Simulation summary

compound; symmetry; system; theory; calculated band gap Eg [eV]; lab value
zinc-blende BeSe; -; -; GW (G0W0 from PBEsol); 3.70; band gap = 4.3 eV (adamantine, 300 K)
rock-salt BaTe; -; at 3 GPa; PBE; 1.37; -
ThCr2Si2-type BaPd₂As₂; -; -; r2SCAN; 0.00; band gap = 0 eV (a metal, no gap)
3C-SiC; -; +1.6% uniaxial strain along [110]; HSE06@PBE; 2.12; unstrained SiC (β, sphalerite, F-43m): band gap = 2.3 eV (298 K)
rock-salt MgO; -; +2% biaxial strain in the (110) plane; GW (G0W0 from PBEsol); 6.74; unstrained MgO (Fm-3m): band gap = 7.8 eV (direct)
BaCu2S2; I4/mmm; +3% biaxial strain in the (001) plane, other dimensions held; HSEsol; 1.18; unstrained BaCu2S2 (phase not stated): band gap = 2.3 eV
O3-NaRhO₂; -; -; LDA; 1.14; band gap = 1.8 eV (298 K, UV-vis diffuse reflectance)
MgZnO₂ (magnesium zinc oxide); No. 156; +1.5% biaxial strain in the (0001) plane; LDA; 1.64; Mg0.5Zn0.5O (alloy): band gap = 4.5 eV (film, metastable solid solution)
rock-salt PbSe; No. 225; -1.5% biaxial strain in the (111) plane, other dimensions held; SCAN; 0.36; unstrained PbSe (Fm-3m): band gap = 0.28 eV (300 K)
HfSiC₂; No. 156; -; PBE; 1.23; -
cubic CdSe; No. 216; at 3 GPa; GW (G0W0 from PBE); 1.41; CdSe (zincblende, F-43m) at ambient pressure: band gap = 1.7 eV (300 K)
cubic perovskite CsCaF₃; No. 221; -; HSE06@PBE; 9.37; -
GaBAs₂; No. 122; -; LDA; 0.82; -
antifluorite K₂Te; -; -; GW (G0W0 from PBE); 3.62; -
α-GeTe; No. 160; +1% biaxial strain in the (0001) plane; GLLB-SC; 0.98; unstrained GeTe (R3m): optical gap = 0.8 eV (crystalline, approximate absorption edge, probably Burstein-shifted above the true gap)
RuPdSi2; P4/mmm; -; r2SCAN+SOC; 0.00; -
rock-salt LiBr; No. 225; -; HSE06@PBE; 6.29; band gap = 7.6 eV (NaCl structure)
AlBAs2; R3m; +1.6% biaxial strain in the (0001) plane, other dimensions held; HSE06; 1.17; -
W-V compound WV₂; No. 227; -; PBE; 0.00; -
alpha-LiAlO₂; -; -; GW (G0W0 from PBEsol); 9.29; -
tetragonal GeO₂; -; +0.75% biaxial strain in the (001) plane; PBEsol; 1.51; unstrained GeO2 (rutile, P42/mnm): band gap = 4.68 eV
rhombohedral KNbO₃; No. 160; -; r2SCAN+rVV10; 2.61; -
InGa2AlAs4; I-42m; -; TPSS; 0.69; -
In₂AlP₃ (indium aluminum phosphide); No. 119; -; HSE06@PBE; 2.12; -
Cu2Al3; P-3m1; +1% biaxial strain in the (0001) plane; rVV10; 0.00; -
rock-salt SrSe; No. 225; -; PBE0; 4.14; band gap = 3.81 eV (NaCl type, single crystal, 2 K, indirect, X conduction band to Γ valence band)
cubic GaAs; -; +3% biaxial strain in the (001) plane; LAK; 0.52; unstrained GaAs (F-43m): band gap = 1.5 eV (0 K)
c-BN; -; -; PBE+D3(BJ); 4.48; band gap = 6.17 eV (cubic, single crystal, indirect, derived from free exciton emission, cathodoluminescence)
layered LiRhO2; R-3m; -3% biaxial strain in the (0001) plane; PBEsol; 1.38; -
Ta-W compound TaW; No. 129; -; PBEsol; 0.00; -
SnSi₅ (tin silicide); No. 119; -; HSE06@PBE; 0.82; -
HfNb₃B₈ (hafnium niobium boride); No. 191; -; PBEsol; 0.00; -